Calculations on rhombohedral SrCu2Sn [R-3m, no. 166] with DFT (PBEsol) yield a ρ × λ (directional average) of 18.19 10⁻¹⁶ Ω m², an ab-plane ρ × λ of 14.89 10⁻¹⁶ Ω m², a (ρλ)_c of 32.72 10⁻¹⁶ Ω m², a VRH Poisson's ratio of 0.283, a polycrystalline longitudinal sound velocity of 3.854 km s⁻¹ and a transverse acoustic velocity v_T in polycrystalline form of 2.121 km s⁻¹.
With BEEF-vdW, we obtain for cubic barium metastannate [Pm-3m, no. 221] a cell volume per atom of 14.7 A^3/atom. As measured, it has a volume of 13.87 Å³/atom (diffraction).
With HSE06 hybrid DFT, we obtain for CaMg2Ga2N4 [Cm] a calculated E_g^dir of 2.885 eV.
With r2SCAN meta-GGA, we obtain for CdHg2Zn2Te5 [R3m] a lowest zone-centre optic mode frequency (negative when imaginary) of 17.95 cm⁻¹.
With r2SCAN+D4, we obtain for rhombohedral In2Al5P3As4 [R3m, no. 160] (-4.5% [0001] uniaxial strain) a cell volume per atom of 22.5 A^3/atom.
Calculations on tetragonal lanthanum orthovanadate [I4_1/a, no. 88] (initialized in the I41/a phase) with r2SCAN meta-GGA yield a G_H of 48.12 GPa, a Young's modulus (Voigt–Reuss–Hill average) of 129.2 GPa, a ΔE (vs. I41/amd phase) of 17.48 meV/atom, a VRH Poisson's ratio of 0.342 and a polycrystalline longitudinal sound velocity of 6.193 km s⁻¹.
With r2SCAN+D3(BJ), we obtain for monoclinic SbAs3S2Se4 [Cm, no. 8] a cell volume per atom of 24.4 A^3/atom.
Calculations on hexagonal NaBrCl2 [P6_3/mmc, no. 194] with r2SCAN meta-GGA yield an average high-frequency dielectric constant of 3.074, a directionally averaged long-wavelength refractive index of 1.753 and a birefringence Δn (n_e − n_o) of 0.738.
Calculations on cubic InCuSn [F-43m, no. 216] with OFR2 yield a density of states within about 0.2 eV of the Fermi energy of 0.358 states/eV per atom and a mean Fermi speed of 11.26 10⁵ m/s.
Calculations on rhombohedral Ba3Sc4O9 [R-3m, no. 166] with DFT (PBEsol) yield a static relative permittivity of 30.7.
With DFT (PBEsol), we obtain for orthorhombic Ti3Ru4Cu [Pmmm, no. 47] (constrained to the Ti3Ru4Al lattice) a bulk resistivity at room temperature of 29.5 μΩ-cm.
With DFT-LDA, we obtain for cubic PtZnIn [F-43m, no. 216] (remark: without LO-TO splitting) a highest Γ-point phonon frequency of 168 cm⁻¹.
With HSE06 hybrid DFT, we obtain for rhombohedral Cd2Zn3S3Te2 [R3m, no. 160] a m_e* of 0.15 m_e.
With MACE-MPA-0 (machine-learned potential), we obtain for monoclinic InCu2Ga3O6 [C2/m, no. 12] a G_H of 50.71 GPa, a Young's modulus (Voigt–Reuss–Hill average) of 134.1 GPa, a maximum zone-centre phonon frequency ω_max of the modelled cell of 559.5 cm⁻¹, a VRH Poisson's ratio of 0.322, a polycrystalline longitudinal sound velocity of 5.566 km s⁻¹ and a transverse acoustic velocity v_T in polycrystalline form of 2.851 km s⁻¹.
Calculations on orthorhombic Ti3NbNi2 [Fmm2, no. 42] with PET-OMat-S (machine-learned potential) yield a G_H of 34.31 GPa, a Young's modulus (Voigt–Reuss–Hill average) of 95.28 GPa, a VRH Poisson's ratio of 0.389, a polycrystalline longitudinal sound velocity of 5.367 km s⁻¹, a transverse acoustic velocity v_T in polycrystalline form of 2.291 km s⁻¹ and a θ_D^el of 312.7 K.
Calculations on trigonal ReWSe3Te [P3m1, no. 156] with r2SCAN+D3(BJ) (remark: without LO-TO splitting) yield a highest Γ-point phonon frequency of 304 cm⁻¹.
Calculations on Rb2MgSiSe4 [I-42m] (on the lattice of Rb2MgSiS4) with MACE-MPA-0 (machine-learned potential) yield a lowest zone-centre optic mode frequency (negative when imaginary) of 52.68 cm⁻¹.
Calculations on K2TlPBr6 [R-3] with rSCAN (remark: doubtful: it includes the strain energy of another functional's geometry) yield a formation energy per atom of -1.17 eV atom⁻¹.
With r2SCAN meta-GGA, we obtain for orthorhombic PbHg4Se5 [Imm2, no. 44] a cell volume per atom of 31.3 A^3/atom.
With HSEsol, we obtain for hexagonal Zr3Ag2PdAl3 [P-62m, no. 189] a cell volume per atom of 17.9 A^3/atom.
With RPA@r2SCAN, we obtain for cubic WSi [P2_13, no. 198] a formation energy per atom of -0.14 eV atom⁻¹.
Calculations on monoclinic Sc2TaNbO8 [C2, no. 5] with r2SCAN meta-GGA yield a cell volume per atom of 11.0 A^3/atom.
With GW (G0W0 from PBEsol), we obtain for tetragonal Cs2K2OIBr [I4mm, no. 107] a calculated E_g^dir of 2.885 eV.
With rev-vdW-DF2, we obtain for rhombohedral Sr3CaRh6Zn2 [R3m, no. 160] a density of states within about 0.4 eV of the Fermi energy of 0.898 states/eV per atom.